Task: estimate the PBEsol+DMFT result for trigonal VZrS$_3$Se [P3m1].
Answer: largest local d moment surviving at long times in the paramagnet 0.938 μB, largest instantaneous d-electron local moment 1.957 μB and ratio of the quasiparticle effective mass to the band mass 1.889

Q: What does DFT (PBEsol) give for hexagonal Ag$_2$Te [P6$_3$/mmc]?
A: The V/N is 21.6 Å³/atom.
In the lab, Ag2Te (P21/c) shows a volume of 22.61 Å³/atom (diffraction).